With HSE, we obtain for CdIrF6 [R-3, #148] a computed band gap of 2.12 eV.
Calculations on Ta2Au9Ni [P4/mmm, #123] with SevenNet-0 (machine-learned potential) (remark: without LO-TO splitting) yield a top optical phonon of 126 cm⁻¹.
With HSEsol, we obtain for hexagonal WC [P-6m2] (+0.75% biaxial strain in the (11-20) plane) a computed band gap of 0.00 eV. In experiments on unstrained WC (P-6m2), the band gap is 0 eV (a metal, no gap).
With QSGW, we obtain for Al6Si5 [R-3c, #167] (+1% uniaxial strain along [0001]) a computed band gap of 0.98 eV.
With r²SCAN+rVV10, we obtain for Ni10SnSiSe4 [Cmmm] (-2.4% uniaxial strain along [001]) a longest distance from Ni to its first shell of neighbours of 2.675 Å and a mean transverse strain of 0.768 %.
With SevenNet-l3i5 (machine-learned potential), we obtain for CuRhF6 [R-3] a volume of 12.7 Å³ per atom.
With r²SCAN, we obtain for NiRuCu3 [Imm2, #44] a density of 9.915 g/cm³, a mean distance to the nearest neighbour of 2.504 Å, a lattice constant a of 2.525 Å, a lattice constant b of 3.639 Å, a lattice constant c of 12.77 Å and a mean distance from the Ru site to its 12 nearest neighbours of 2.564 Å.
Calculations on TiRhCoGe [R3m, #160] with MS1 yield a net moment of 0.00 μB per atom.
Calculations on C24H15BiF6O8S8 [P-1, #2] with rVV10 yield a lowest optical phonon at the zone centre (negative if imaginary) of -1032 cm⁻¹.
Calculations on Ti3Pt2NiSi3 [Cm] with GGA-PBEsol (remark: doubtful) yield a hole mass (harmonic mean over directions) of 1.012 m_e.
With LDA, we obtain for Ru3CuPtNi7 [Pmmm] a computed band gap of 0.00 eV.
With GGA-PBEsol, we obtain for PdCdCu3 [C2/c] (remark: without LO-TO splitting) a top optical phonon of 238 cm⁻¹.
Calculations on AlGa3S4Br4 [Cm, #8] (on the lattice of AlGa3S4I4) with rVV10 yield a computed band gap of 1.87 eV.
With mBEEF, we obtain for Sb8SeS5 [C2/m, #12] (remark: doubtful: it includes the strain energy of another functional's geometry) an energy of formation of -0.07 eV per atom.
With SCAN, we obtain for Pd7AuIn4 [P-6m2, #187] an energy of formation of -0.48 eV per atom.
Calculations on LaFeO3 (lanthanum iron oxide) [Imma, #74] (-0.8% biaxial strain in the (001) plane) with SevenNet-l3i5 (machine-learned potential) yield an energy relative to the unstrained cell of 1.256 meV/atom and a mean in-plane stress, positive in tension of -2.006 GPa.
With r²SCAN+SOC, we obtain for LaNiO3 [R-3c, #167] (+1.2% uniaxial strain along [1-100]) a volume of 11.1 Å³ per atom. As measured, unstrained LaNiO3 (R-3c) has a volume of 11.25 Å³/atom (diffraction).
With SevenNet-l3i5 (machine-learned potential), we obtain for RbKAgP [P21/m, #11] a bulk modulus of 16 GPa.
Calculations on YRu2GeSi [I4mm, #107] with SevenNet-0 (machine-learned potential) yield a volume of 17.5 Å³ per atom.
With HSE, we obtain for MnSn2O2Cl2 [C2/m, #12] (spins up-up-down) a net moment of 0.24 μB per atom.
With rSCAN, we obtain for CsMg2Cd2As3 [P4mm, #99] (remark: doubtful: it includes the strain energy of another functional's geometry) an energy relative to the P-4m2 structure of 7.45 meV/atom.
With PBEsol+SOC, we obtain for MnTeS2 [R-3m, #166] a density of states within about 0.2 eV of the Fermi level of 0.689 states/eV per atom, a largest spin moment on one atom of 2.070 μB and a largest orbital moment on one atom, in size of 0.012 μB.
With r²SCAN, we obtain for YScCu2O4 [P-3m1] (-3.6% biaxial strain in the (0001) plane, other dimensions held) an energy relative to the unstrained cell of 34.29 meV/atom and a mean in-plane stress, positive in tension of -11.20 GPa.
Calculations on Fe8Co4PbGe3 [P-43m, #215] with SevenNet-l3i5 (machine-learned potential) yield a shear modulus (Hill average) of 28.06 GPa, a Young's modulus (Hill average) of 78.23 GPa, an elastic constant C11 of 124.1 GPa, an elastic constant C12 of 122.6 GPa, an elastic constant C44 of 89.90 GPa and a Poisson's ratio (Hill average) of 0.394.
Calculations on Ti2TaV3C4 [P-3m1, #164] (at 16 GPa) with AM05 yield a net moment of 0.13 μB per atom.
Calculations on CaWF6 [Fm-3m, #225] with GGA-PBEsol yield a density of states within about 0.2 eV of the Fermi level of 1.820 states/eV per atom.
Calculations on SiS2 [Pa-3] with r²SCAN+D3(BJ) yield a computed band gap of 0.00 eV.
With LDA, we obtain for AlGa3P2As2 [Cm] an energy of formation of -0.41 eV per atom.
Calculations on PtAg3 [I4/mmm, #139] with SOGGA yield a density of states within about 0.2 eV of the Fermi level of 0.285 states/eV per atom and a mean Fermi velocity of 9.418 10⁵ m/s.
With GGA-PBEsol, we obtain for Ag5Cu3 [I4mm] (remark: without LO-TO splitting) a top optical phonon of 211 cm⁻¹.
Calculations on C6F15P [R-3, #148] (at 6 GPa) with MACE-MPA-0+D3(BJ) (machine-learned potential) yield a volume of 10.6 Å³ per atom. In experiments on C6F15P (R-3) at ambient pressure, the volume is 12.85 Å³/atom (100 K, diffraction).
Calculations on TaWRh4Ni2 [C2, #5] with HSE yield a computed band gap of 0.00 eV.